fluorite-type CoSi2 (Fm-3m) was studied in DFT-r2SCAN, where its formation energy from the elements equals -0.40 eV/atom. As measured, it has a formation enthalpy of -98.7 kJ/mol (powder, 298 K, Knudsen effusion mass spectrometry). A (100) slab of Co3Fe4Ni (P4/mmm) was studied in DFT-r2SCAN, where its surface formation energy equals 2.64 J m-2. NO2Ta2 (C2) was studied in DFT-r2SCAN, where its V/N equals 11.6 Å^3/atom. C2Co2LuY (P42/mcm) was studied in PBEsol+DMFT at 600 K with a fixed double counting, paramagnetic, where its PM-state E_gap (DMFT) equals 0.0 eV, its effective mass enhancement from dynamical mean-field theory equals 2.18, its DMFT-calculated electronic heat capacity coefficient per f.u. equals 36.4 mJ/(mol K²), its largest single-axis instantaneous local moment from dynamical mean-field theory equals 1.54 μB and its largest screened local moment along one axis from paramagnetic DMFT equals 0.66 μB.